Within GGA-PBEsol, rhombohedral Ba3La2Y2O9 (R3) is found to have an enthalpy of formation of -3.19 eV per atom.
orthorhombic TiWCoCu (Pmmm) was studied in OFR2, where its enthalpy of formation equals 0.05 eV per atom.
AgInSeS (Pm) was studied in HSE, where its enthalpy of formation equals -0.47 eV per atom.
Within DFT-LDA, tetragonal CaMgGe2Al (I-4m2) (remark: doubtful: it includes the strain energy of another functional's geometry) is found to have an enthalpy of formation of -0.41 eV per atom.
monoclinic MnVCo6Ga4 (C2/m) was studied in DFT-LDA (remark: doubtful: it includes the strain energy of another functional's geometry), where its enthalpy of formation equals -0.28 eV per atom.
tetragonal Ag2ScBO4 (I-4) was studied in WC, where its enthalpy of formation equals -1.88 eV per atom.
Within r²SCAN, K2NaRbAg2Bi2 (Pm) is found to have an enthalpy of formation of -0.39 eV per atom.
trigonal Cd4Zn4S5Se3 (P3m1) was studied in r²SCAN, where its enthalpy of formation equals -0.83 eV per atom.
tetragonal Na2TlTaSe4 (I-42m) was studied in TM, where its enthalpy of formation equals -0.83 eV per atom.
Within SevenNet-l3i5 (machine-learned potential), trigonal Co2SiGe2 (P-3m1) is found to have an enthalpy of formation of -0.26 eV per atom.
monoclinic RbNa2Sc3S6 (Cm) was studied in DFT-LDA (remark: doubtful: it includes the strain energy of another functional's geometry), where its enthalpy of formation equals -2.00 eV per atom.
monoclinic RbAgO2 (C2/c) was studied in r2SCAN+D3(BJ), where its enthalpy of formation equals -0.75 eV per atom.
Within r²SCAN, tetragonal Tl2ZrBr5I (I4mm) is found to have an enthalpy of formation of -1.43 eV per atom.
orthorhombic Ca4Cu4As2BiSb (Imm2) was studied in optB88-vdW, where its enthalpy of formation equals -0.71 eV per atom.
Within AM05+SOC, rhombohedral Sn4SiGe3 (R3m) (remark: doubtful: it includes the strain energy of another functional's geometry) is found to have an enthalpy of formation of 0.10 eV per atom.
monoclinic Ag3InGa2Te6 (C2) was studied in BEEF-vdW, where its enthalpy of formation equals -0.26 eV per atom.
Within GGA-PBEsol, monoclinic Mg3ZnSeTe3 (Cm) is found to have an enthalpy of formation of -0.78 eV per atom.
monoclinic Sr4ZnCdAs4 (Cm) was studied in rev-vdW-DF2 (remark: doubtful: it includes the strain energy of another functional's geometry), where its enthalpy of formation equals -0.97 eV per atom.
CuAu-type CuInS2 was studied in DFT-LDA, where its enthalpy of formation equals -0.58 eV per atom. Measurements on CuInS2 (I-42d) find a formation enthalpy of -222 kJ/mol (give or take 0.034, from 902 to 1,110 K, by Knudsen-cell mass spectrometry).
Within optB86b-vdW, tetragonal W2Au3Zn (P4/mmm) is found to have an enthalpy of formation of 0.24 eV per atom.
Within SCAN+rVV10, PbSe2O6 (P21/c) is found to have an enthalpy of formation of -0.91 eV per atom.
Within optB88-vdW, AgInSnTe2Se2 (P1) (remark: doubtful: it includes the strain energy of another functional's geometry) is found to have an enthalpy of formation of -0.27 eV per atom.
Within GGA-PBEsol, orthorhombic Al5NAs4 (Imm2) is found to have an enthalpy of formation of -0.48 eV per atom.
hexagonal YCuIn (P63/mmc) was studied in AM05, where its enthalpy of formation equals -0.38 eV per atom.
Within GGA-PBEsol, monoclinic SnPbSi4C2Ge4 (Cm) (remark: doubtful: it relaxed to a cell whose proportions differ from the given one's by over 8%) is found to have an enthalpy of formation of 0.33 eV per atom.
cubic MoCr2Al (Fm-3m) was studied in HSE (remark: doubtful: it includes the strain energy of another functional's geometry), where its enthalpy of formation equals 0.06 eV per atom.
Within r2SCAN+SOC, rhombohedral Rb4SnP2 (R-3m) is found to have an enthalpy of formation of -0.22 eV per atom.
Within MACE-MPA-0 (machine-learned potential), MnPdNi4 (F-43m) is found to have an enthalpy of formation of -0.04 eV per atom.
trigonal V4S5Te3 (P3m1) was studied in BEEF-vdW, where its enthalpy of formation equals -0.63 eV per atom.
Within DFT-LDA, rhombohedral Zr3ON (R32) (remark: doubtful: it includes the strain energy of another functional's geometry) is found to have an enthalpy of formation of -2.25 eV per atom.
tetragonal Cs4Sr4P2BiAs (I4mm) was studied in r2SCAN+D3(BJ), where its enthalpy of formation equals -0.94 eV per atom.
orthorhombic Cs4Mg2Cd2AsP3 (Fmm2) was studied in HSE, where its enthalpy of formation equals -0.58 eV per atom.